First-principles data

A Pd-on-Cu substitution (Pd(Cu)) (site 1 of 2) in enargite-type Cu3PS4 (1 out of 12) was studied in mBEEF, where its net spin magnetisation per cell equals 1 μ_B and its largest on-site spin moment equals 0.470 μ_B.
Within HSE06 hybrid DFT, the (100) surface plane of Fe-Ni-Ga compound FeNi5Ga2 (I4/mmm, no. 139) (film thickness 9.2 Å) is found to have a net magnetization of 0.7 Bohr magnetons per atom.
The (100) surface plane of Ti-Pd-Au compound TiPd2Au4 (C2/m, no. 12) (film thickness 4.5 Å) was studied in r2SCAN meta-GGA, where its mean NN distance equals 2.715 Å, its vertical distance between the film's topmost and bottommost nuclei equals 3.598 Å and its min. internuclear distance equals 2.683 Å.
Within DFT-LDA, CuZn2Al (Pmmn) (remark: doubtful: it includes the strain energy of another functional's geometry) is found to have a formation enthalpy of -0.1 eV atom⁻¹.
TiTaNbHfC4 (P-1, no. 2) was studied in HSE06 hybrid DFT, where its electronic density of states near the Fermi level (within about 0.4 eV) equals 0.232 states/eV per atom.
Within GGA-PBEsol, epsilon-FeSi (P2_13, no. 198) is found to have a unit-cell parameter a of 4.403 Å. Experimentally, it has a = 4.486 Å (B20 cubic chiral, single crystal, 300 K, single-crystal X-ray diffraction).
The neutral Cu vacancy (V(Cu)) in Cu4La4O4SSe3 (P4mm, no. 99) (supercell of 32 atoms) was studied in N12, where its calculated largest E_g near the Fermi energy equals 1.567 eV and its calculated occupied-unoccupied gap equals 0.000 eV.
The (100) surface plane of Ta-Mo compound Ta3Mo (Pmma, no. 51) (film thickness 9.2 Å) was studied in DFT-LDA, where its electronic density of states near the Fermi level (within about 0.2 eV) equals 1.075 states/eV per atom.
Within r²SCAN+rVV10, the (110) surface plane of Sc-Rh-Ni compound Sc3RhNi2 (P4/mmm, no. 123) (film thickness 4.4 Å) (remark: doubtful) is found to have an electronic density of states near the Fermi level (within about 0.2 eV) of 0.691 states/eV per atom.
A neutral Pt-on-Sc antisite (Pt(Sc)) (site 2 of 3) in Sc-Pt-Ni compound Sc5PtNi4 (P4/mmm, no. 123) (40-atom cell, chemical potentials of the pure elements) was studied in r2SCAN meta-GGA (remark: doubtful), where its E_form equals -0.1 eV.
A Ti-on-Sc substitution (Ti(Sc)) (site 2 of 2) in scandium indium aluminum nitride (Sc4In2AlN7) (C2/m, no. 12) (1 out of 8) was studied in TASK, where its calculated largest E_g near the Fermi energy equals 1.506 eV and its calculated occupied-unoccupied gap equals 0.000 eV.
Within r²SCAN+SOC, the (100) surface plane of Au-Ag compound Au2Ag3 (Fdd2, no. 43) (film thickness 9.7 Å) is found to have a calculated energy gap of 0.0 eV.
GeSeTe (I212121) was studied in HLE16, where its m_e* equals 0.42 m_e.
Within r²SCAN+SOC, the Y-Au-Ga compound Y3Au7Ga4 (P-1, no. 2) is found to have an electronic density of states near the Fermi level (within about 0.4 eV) of 0.447 states/eV per atom.
A Li-on-Si substitution (Li(Si)) in Si2CN4 (Pc, no. 7) (1 out of 8) was studied in r2SCAN meta-GGA, where its net spin magnetisation per cell equals 3 μ_B and its largest on-site spin moment equals 0.528 μ_B.
The (11-20) surface of Ga3AlPAs3 (P3m1) (9.9 Å film) was studied in TASK, where its calculated direct gap E_g,dir equals 2.474 eV.
The neutral O vacancy (V(O)) in low cristobalite (SiO2) (supercell of 24 atoms) was studied in DFT-LDA, where its calculated largest E_g near the Fermi energy equals 5.449 eV and its calculated occupied-unoccupied gap equals 5.449 eV. When undoped SiO2 (amorphous, fused silica) is measured, the band gap is 9.0 eV (298 K).
Ti4Co3NiSi4 (Pm) was studied in DFT-LDA, where its electronic density of states near the Fermi level (within about 0.4 eV) equals 0.762 states/eV per atom.
Within optB86b-vdW, SrPb2B3P3O15 (C2) (remark: doubtful: it includes the strain energy of another functional's geometry) is found to have an alloy formation enthalpy from the P3221 parent compounds PbBPO5 and SrBPO5 of -0.127 meV atom⁻¹.
Within r²SCAN+D3(BJ)-ATM, the neutral Fr self-interstitial (Fr(i)) in francium zinc selenide (Fr2ZnSe2) (Ibam, no. 72) (30-atom cell, chemical potentials of the pure elements) is found to have an E_form of 2.0 eV.
Within MACE-MPA-0 (machine-learned potential), a Cr-on-W substitution (Cr(W)) in hafnium tungsten silicide (HfWSi) (Pnma, no. 62) (1 out of 8) is found to have a substitutional energy of 0.1 eV.
A neutral Ga-on-Ir antisite in ZrIrGa2 (Cmcm) (32-atom cell) was studied in r²SCAN+SOC, where its electronic density of states near the Fermi level (within about 0.4 eV) equals 0.296 states/eV per atom.
Hf2N2O (I4/mmm, no. 139) was studied in revPBE0, where its calculated largest E_g near the Fermi energy equals 3.775 eV and its calculated occupied-unoccupied gap equals 3.775 eV.
Within PBEsol+DMFT, La2Rh3Hg (R-3m) is found to have a calculated energy gap of 0.0 eV.
The (110) surface plane of Mg-Ru-Ga compound MgRuGa (I4mm, no. 107) (film thickness 13.5 Å) was studied in DFT-LDA, where its electron work function equals 4.4 eV.
Within vdW-DF2, an In-on-Ge substitution (In(Ge)) in calcium nickel germanide (CaNiGe) (P4/nmm, no. 129) (1 out of 8) is found to have an electronic density of states near the Fermi level (within about 0.4 eV) of 0.805 states/eV per atom.
Within GGA-PBEsol, the Fe-Pt-Pd-Ni compound Fe4PtPd2Ni3 (P4mm, no. 99) is found to have a v_t (polycrystal) of 2.896 km s⁻¹ and a Debye temperature (elastic) of 418.9 K.
A neutral Pb interstitial in Pb7S5Se2 (P-1) (28-atom cell) was studied in HISS+SOC (remark: doubtful), where its calculated largest E_g near the Fermi energy equals 0.281 eV.
Within DFT-LDA, Ag substituting for Mg in MgIn2 (I4/mmm) (1 in 9) is found to have an electronic density of states near the Fermi level (within about 0.4 eV) of 0.429 states/eV per atom.
Within HSE06 hybrid DFT, barium nickel oxide (Ba3Ni2O6) (I4/mmm, no. 139) (remark: doubtful: it includes the strain energy of another functional's geometry) is found to have a formation enthalpy of -1.9 eV atom⁻¹.
A Cl-on-Se substitution (Cl(Se)) (site 1 of 3) in ordered Cd0.6Hg0.4Se (Imm2, no. 44) (20% Cl doping) was studied in WC, where its calculated occupied-unoccupied gap equals 0.000 eV.
Within GAM, Zr3V3C (Fd-3m) is found to have an electronic density of states near the Fermi level (within about 0.4 eV) of 1.441 states/eV per atom.